[DFT (r2SCAN)] CdCu2S2SiTe2 in C2: a = 12.28 Å, b-axis lattice constant = 5.809 Å, lattice constant c = 5.794 Å, crystal density = 5.243 g/cm3, mean NN distance = 2.346 Å, β angle of the conventional unit cell = 115.9 deg
[DFT (PBEsol)] Hg2Pb3SnTe6 in P3m1: a = 4.456 Å, lattice constant c = 21.51 Å, crystal density = 8.560 g/cm3, mean NN distance = 3.107 Å
[DFT (r2SCAN)] AlPd2Sr2 in Fdd2: a = 10.42 Å, b-axis lattice constant = 15.70 Å, lattice constant c = 6.049 Å, crystal density = 5.575 g/cm3, mean NN distance = 2.794 Å, shortest Pd–neighbor distance in the first coordination shell = 2.545 Å; vs expt.: a = 10.415, b = 15.582, c = 6.044 Å (293 K, diffraction, on the paper's own axes)
[DFT (PBEsol)] AuF6Ir in R-3: a = 5.118 Å, lattice constant c = 14.98 Å, crystal density = 7.376 g/cm3, mean NN distance = 1.972 Å
[DFT (r2SCAN)] As3Hf8Ni4P in Cm, +1.5% biaxial strain in the (001) plane: a = 10.62 Å, b-axis lattice constant = 7.371 Å, lattice constant c = 7.513 Å, crystal density = 11.66 g/cm3, mean NN distance = 2.522 Å, shortest Ni–neighbor distance in the first coordination shell = 2.329 Å
[DFT (r2SCAN)] Ag6AlGaMg8 in I4/mmm: a = 4.742 Å, lattice constant c = 25.91 Å, crystal density = 5.349 g/cm3, mean NN distance = 2.854 Å
[DFT (r2SCAN)] C4Ti2VZr in C2/m, -3.6% biaxial strain in the (001) plane: a = 9.911 Å, b-axis lattice constant = 2.997 Å, lattice constant c = 5.500 Å, crystal density = 5.900 g/cm3, mean NN distance = 2.103 Å, shortest C–neighbor distance in the first coordination shell = 2.086 Å
[hybrid DFT (HSE06)] Al4As3Sb in R3m, -2% uniaxial strain along [0001]: a = 4.116 Å, lattice constant c = 39.45 Å, crystal density = 3.911 g/cm3, mean NN distance = 2.460 Å, shortest As–neighbor distance in the first coordination shell = 2.433 Å, distance from As to its farthest first-shell neighbor = 2.490 Å
[DFT (r2SCAN)] Cu2Ir4TiZr in P4/mmm, at 2 GPa: a = 3.958 Å, lattice constant c = 14.61 Å, crystal density = 15.02 g/cm3, mean NN distance = 2.673 Å, shortest Cu–neighbor distance in the first coordination shell = 2.637 Å, distance from Cu to its farthest first-shell neighbor = 2.799 Å
[rVV10] LaHI2 in R3m: a = 4.249 Å, lattice constant c = 23.34 Å, crystal density = 5.376 g/cm3, mean NN distance = 2.880 Å
[r²SCAN+D3(BJ)] hexagonal gallium telluride in P63/mmc, at 2 GPa: a = 4.011 Å, lattice constant c = 16.35 Å, crystal density = 5.754 g/cm3, mean NN distance = 2.520 Å, shortest Te–neighbor distance in the first coordination shell = 2.639 Å, distance from Te to its farthest first-shell neighbor = 2.639 Å; vs expt.: GaTe (hexagonal, layered, P63/mmc) at ambient pressure: a = 4.02, c = 16.71 Å; GaTe (monoclinic, C2/m) at ambient pressure: density 5.44 g/cm³
[DFT (r2SCAN)] Cu7Ni2Sn3 in P3m1, at 10 GPa: a = 4.167 Å, lattice constant c = 10.27 Å, crystal density = 9.877 g/cm3, mean NN distance = 2.530 Å, shortest Sn–neighbor distance in the first coordination shell = 2.513 Å, distance from Sn to its farthest first-shell neighbor = 3.020 Å
[r²SCAN+D3(BJ)] AgCoCl3 in Cmc21: a = 3.742 Å, b-axis lattice constant = 20.00 Å, lattice constant c = 6.253 Å, crystal density = 3.877 g/cm3, mean NN distance = 2.326 Å
[HSE06+D3] B2O9S2 in C2, at 6 GPa: a = 7.698 Å, b-axis lattice constant = 4.053 Å, lattice constant c = 7.975 Å, crystal density = 3.086 g/cm3, mean NN distance = 1.428 Å, shortest S–neighbor distance in the first coordination shell = 1.386 Å; vs expt.: B2O9S2 (C2): a = 7.76, b = 4.166, c = 8.613 Å (quoted from Logemann and Wickleder, on the paper's own axes)
[DFT (r2SCAN)] AuMg4Pd3 in R-3m: a = 4.501 Å, lattice constant c = 22.07 Å, crystal density = 7.890 g/cm3, mean NN distance = 2.726 Å
[DFT (r2SCAN)] Ge3La2Pt2Si in Amm2: a = 4.385 Å, b-axis lattice constant = 4.426 Å, lattice constant c = 17.16 Å, crystal density = 9.113 g/cm3, mean NN distance = 2.666 Å, shortest Pt–neighbor distance in the first coordination shell = 2.376 Å